Simulation summary

crystal  symmetry  functional  remark  enthalpy of formation [eV atom⁻¹]  experimental value
monoclinic CsCuCoF5  C2/c  PBE+U  -  -2.4  -
Sn2VMn3O8  C2/m  PBE+U  -  -1.9  -
tetragonal In5P3As2  I-4m2  PET-MAD-S 1.6 (machine-learned potential)  -  -0.4  -
PbGe2  P-6m2  PBE  -  0.2  -
4H-zinc monosulfide  P63mc  r2SCAN  -  -1.0  ZnS (F-43m): formation enthalpy = -206 kJ/mol (298 K, thermochemical tables)
TlNaCl2  P4/mmm  PET-OMat-S (machine-learned potential)  -  -1.4  -
rhombohedral NaClF2  R-3m  PBEsol+D3(BJ)  -  -1.6  -
monoclinic Ga4P2AsSb  Cm  PBE+D3  -  -0.3  -
orthorhombic PdNi7  Pmmm  SevenNet-0 (machine-learned potential)  -  0.0  -
trigonal BeZnSe2  P3m1  LDA  doubtful: it includes the strain energy of another functional's geometry  -0.6  -
orthorhombic Ga2B2N3As  Pmm2  PET-OMat-S (machine-learned potential)  -  -0.2  -
tetragonal zirconium titanate (ZrTiO4)  P4/mmm  PBE  -  -3.0  ZrTiO4 (Pbcn): formation enthalpy = -2024.1 kJ/mol (298 K)
rhombohedral Bi2Te2S  R3m  r²SCAN+rVV10  doubtful: it includes the strain energy of another functional's geometry  -0.3  -
tetragonal Fe4Ti2Mn2Ge7  I4/mmm  PBE  -  -0.2  -
LiAgMnO2  C2/c  PBE+U  -  -1.4  -
rhombohedral Cd2GeSiO6  R3  SevenNet-0 (machine-learned potential)  -  -1.7  -